Within WC, tetragonal RuCoSi$_2$ [P4/mmm] is found to have a near-Fermi-level density of states (DOS, window half-width ≈ 0.2 eV) of 0.461 states/eV per atom.
Within r2SCAN meta-GGA, tetragonal Cu$_3$AsSe$_4$ [I-42m] (-1.5% uniaxial strain along [001]) is found to have a near-Fermi-level density of states (DOS, window half-width ≈ 0.2 eV) of 0.281 states/eV per atom.
orthorhombic PtNiGeSi [Pmn2$_1$] was studied in DFT (PBEsol), where its near-Fermi-level density of states (DOS, window half-width ≈ 0.2 eV) equals 0.287 states/eV per atom.
Within LAK, fcc rhodium is found to have a near-Fermi-level density of states (DOS, window half-width ≈ 0.2 eV) of 1.371 states/eV per atom, an average Fermi velocity of 5.863 10⁵ m/s, a G$_{VRH}$ of 134.8 GPa, a Young's modulus (Voigt–Reuss–Hill average) of 336.3 GPa, a C$_{11}$ of 359.3 GPa and a C$_{12}$ of 153.8 GPa. When it is measured, the shear modulus is 153 GPa, the Young's modulus is 378 GPa (fcc, 293 K, dynamic), the C11 is 413 GPa (single crystal) and the C12 is 193.5 GPa (single crystal, 300 K).